Calculated properties

* ScCrRu2C [P4/mmm]: DFT-r2SCAN Cr NQCC (absolute value) 31.2 MHz, highest Cr NQR frequency 15.6 MHz, EFG Vzz (Ru) 6.70 ×10²¹ V/m², asymmetry parameter η of the Ru EFG tensor 0.86, Ru NQCC (absolute value) 74.6 MHz, highest Ru NQR frequency 20.2 MHz
* triclinic potassium bismuth oxide K₂Bi₂O₅ [P1]: DFT-r2SCAN energy spacing of the two uppermost valence bands 0.41 eV
* V2Ga [Pnma]: DFT-r2SCAN EFG Vzz (Ga) 3.21 ×10²¹ V/m², asymmetry parameter η of the Ga EFG tensor 0.98, Ga NQCC (absolute value) 13.3 MHz, highest Ga NQR frequency 7.63 MHz
* trigonal Th₂N₂Se [P3̄m1]: DFT-r2SCAN N NQCC (absolute value) 0.363 MHz, highest N NQR frequency 0.272 MHz, EFG Vzz (Se) 5.11 ×10²¹ V/m², asymmetry parameter η of the Se EFG tensor 0.00
* orthorhombic ordered TiI₀.₅Br₁.₅ [Pmn2₁]: r2SCAN+U+rVV10 absolute value of the spin moment μS at the Ti site (SOC included) 1.62 μB
* monoclinic potassium titanium vanadium bromide KTiVBr₆ [C2/c]: r2SCAN+U+rVV10 electron mass in a direction 5° away from the perpendicular to the b–c plane 9.0 m₀, electron effective mass in a direction tilted 5 degrees from the c axis 47 m₀
* orthorhombic ordered Zr₀.₅Ti₂.₅Nb [Fmm2]: DFT-r2SCAN mean Bader atomic volume of zirconium 19.6 Å³, mean Bader atomic volume of titanium 15.0 Å³, mean Bader atomic volume of niobium 26.0 Å³
* tetragonal manganese iridium silicide Mn₂IrSi [I4̄m2]: DFT-r2SCAN Mn 3d PDOS at EF (states/eV/Mn atom) 0.56, Ir 5d PDOS at EF (states/eV/Ir atom) 0.30, Si 3p PDOS at EF (states/eV/Si atom) 0.22
* tetragonal Nb-W compound Nb₈W [I4/mmm]: DFT-r2SCAN lightness (L*) 79, color coordinate a* 2, CIE b* -1, colour coordinate C* (CIELAB) 2
* monoclinic C₁₂H₁₄CdN₄O₇S [Cc]: r2SCAN+rVV10 shifted to the HSE06 gap refractive index in the long-wavelength limit 1.75, clamped-ion dielectric permittivity ε(∞) 3.05, refractive index at 589 nm 1.79, double refraction at long wavelengths 0.175, optical birefringence at 589 nm 0.202, Abbe value 24
* NbFe9Al2 [P4/mmm]: DFT-r2SCAN D(EF) 0.40 per eV per atom
* monoclinic ruthenium silicide Ru₂Si [Cm]: DFT-r2SCAN bare conduction-electron plasma energy Ep 3.78 eV, lowest principal unscreened plasma frequency 2.24 eV, solar absorptivity of the opaque material 39 %, daylight transmission at 10 nm thickness 18 %, bandwidth of hyperbolic dispersion 0.00 eV, absorptive part ε2 of the interband dielectric function averaged from 800 to 2500 nm 48
* cubic Ba-Zn compound BaZn₁₃ [Fm3̄c]: DFT-r2SCAN mean Bader atomic volume of barium 25.3 Å³, mean Bader atomic volume of zinc 15.5 Å³
* rhombohedral cesium potassium copper antimonide Cs₄KCuSb₂ [R3̄m]: r2SCAN+rVV10 conduction-band effective mass 0.25 m₀
* tetragonal Ti-Fe-Ni compound Ti₅FeNi₄ [P4/mmm]: DFT-r2SCAN nearest-neighbour bond length d(Ti–Ni) 2.50 Å, nearest-neighbour bond length d(Ti–Fe) 2.55 Å
* orthorhombic chromium(II) iodide: DFT-HSE06 max. abs. magnetic moment per Cr atom (within atomic spheres) 3.71 μB; vs measured: ordered moment = 2.95 μB (for Cr, 8 K, time-of-flight neutron powder diffraction)
* Y2ZnGa8 [P4/mmm]: DFT-r2SCAN E_f -0.36 eV/atom
* NaCaPt2P2 [Pmc21]: DFT-r2SCAN lightness (L*) 71, color coordinate a* 1, CIE b* 2, colour coordinate C* (CIELAB) 2
* cubic francium ruthenium chloride Fr₂RuCl₆ [Fm3̄m]: DFT-HSE06 theoretical energy gap 1.82 eV
* Sc2BiS [R-3m]: DFT-r2SCAN (remark: metallic, and in good metals electrons carry most of the heat) ratio of bulk modulus to shear modulus 1.67, vl 4.80 km s⁻¹, transverse speed of sound 2.77 km s⁻¹, average sound velocity 3.08 km s⁻¹, Debye temperature 327 K, minimum phonon thermal conductivity 0.73 W/m·K
* monoclinic silver copper iron oxide AgCuFeO₄ [C2/m]: r2SCAN+U nearest-neighbour bond length d(Cu–O) 1.87 Å, nearest-neighbour bond length d(Fe–O) 1.87 Å, nearest-neighbour bond length d(Ag–O) 2.17 Å
* V3Mo2Fe [P4/mmm]: DFT-r2SCAN plasma energy ħω_p 4.40 eV, vF,rms 4.53 ×10⁵ m/s, interconnect figure of merit ρλ 12.7 ×10⁻¹⁶ Ω m², ωp,min 2.78 eV, largest intraband plasma frequency 5.01 eV, product of resistivity and electron mean free path along the most favourable axis 9.76 ×10⁻¹⁶ Ω m²
* rhombohedral Ba-Rh-Zn compound Ba₂RhZn [R3m]: r2SCAN+rVV10 E_f -0.32 eV/atom
* monoclinic Ti-Ta-Nb compound Ti₈TaNb₂ [C2/m]: DFT-r2SCAN Curie temperature TC 280 K, mean-field ordering temperature 445 K, Curie–Weiss temperature 82 K, energy span of the magnon dispersion 290 meV